Computed values

| crystal | symmetry | case | functional | remark | result | measured |
|---|---|---|---|---|---|---|
| orthorhombic Co1 Mn1 Ni1 Pd1 | Pmm2 | - | BLYP | - | DOS within ~0.2 eV of EF 0.801 states/eV per atom; Fermi velocity averaged over the Fermi surface 2.801 10⁵ m/s; spin polarization P close to the Fermi level -48.82 %; maximum local spin moment 3.316 μ_B | - |
| GeSi4C | Imm2 | (010) surface, 3.7 Å film | GGA-PBEsol | - | DOS within ~0.2 eV of EF 0.377 states/eV per atom | - |
| monoclinic Ge5 Pb1 | C2/m | (110) slab, 8.0 Å thick film | r2SCAN+D3(BJ) | - | DOS within ~0.2 eV of EF 0.268 states/eV per atom | - |
| orthorhombic Ge1 Si1 Ti1 | F222 | (110) slab, 8.5 Å thick film | GGA-PBE | - | DOS within ~0.2 eV of EF 0.577 states/eV per atom | - |
| Ni3 Pd1 | - | thin (110)-oriented layer, ≈8-Å-thick layer, film plane {111} in the underlying cubic frame | GGA-PBEsol | - | DOS within ~0.2 eV of EF 1.713 states/eV per atom; spin polarization P close to the Fermi level -81.01 %; maximum local spin moment 0.793 μ_B | - |
| orthorhombic platinum monosilicide | - | (010) slab, 7.2 Å thick film | DFT-LDA | - | DOS within ~0.2 eV of EF 0.369 states/eV per atom | - |
| tetragonal molybdenum mononitride (MoN) | I4/mmm | (110) slab, 4.0 Å thick film | GGA-PBE | - | DOS within ~0.2 eV of EF 0.406 states/eV per atom | - |
| hexagonal C1 Mo1 N2 Nb2 | P-6m2 | (11-20) slab, 7.4 Å thick film | GGA-PBE | - | DOS within ~0.2 eV of EF 0.618 states/eV per atom | - |
| L10 CoPt | - | - | GGA-PBEsol | - | DOS within ~0.2 eV of EF 1.092 states/eV per atom; Fermi velocity averaged over the Fermi surface 3.837 10⁵ m/s; spin polarization P close to the Fermi level -62.70 %; maximum local spin moment 1.828 μ_B | ordered moment = 1.7 μB (for Co, on a powder) |
| Bi1 Sn1 | - | thin (100)-oriented layer, around 9 angstroms thick, outermost tin swapped out for lead | GGA-PBE | doubtful | DOS within ~0.2 eV of EF 0.474 states/eV per atom | - |
| tetragonal C3 Ta2 V1 | I4/mmm | (110) slab, 8.8 Å thick film | DFT-LDA | - | DOS within ~0.2 eV of EF 0.479 states/eV per atom | - |
| Ag1 Au1 | - | thin (11-20)-oriented layer, t_film ≈ 9 Å, surface ∥ parent {110}_cubic, outermost Ag → Mg | DFT-LDA | - | DOS within ~0.2 eV of EF 0.307 states/eV per atom | - |
| C40 TaSi2 | P6422 | - | GGA-PBE | - | DOS within ~0.2 eV of EF 0.361 states/eV per atom | - |
| rhombohedral indium metal (In) | R-3m | (10-11) slab, 5.8 Å thick film | r2SCAN+D3(BJ) | doubtful | DOS within ~0.2 eV of EF 0.623 states/eV per atom | - |
| delta-AuSn | P63/mmc | (10-10) surface, 15.0 Å film | r²SCAN | - | DOS within ~0.2 eV of EF 0.414 states/eV per atom | - |
| cubic Al2 Ru1 | Fm-3m | (110) slab, 8.2 Å thick film | DFT-LDA | - | DOS within ~0.2 eV of EF 0.578 states/eV per atom | - |